Formula	Symmetry	System	Theory	Volume [Å³ per atom]	experiment
GeO2	I41/amd	-	GGA-PBEsol	10.5	GeO2 (P42/mnm): volume = 9.23 Å³/atom (diffraction)
tetragonal ordered Ga0.5Al0.5P	P-4m2, No. 115	uniaxial [001] strain of -0.75%	PET-MAD-S 1.6 (machine-learned potential)	20.3	-
zinc-blende ZnS	F-43m	-	MS2	19.6	volume = 20.51 Å³/atom (diffraction)
orthorhombic Sn2PbCaO6	Pmm2, No. 25	-	GGA-PBE	13.9	-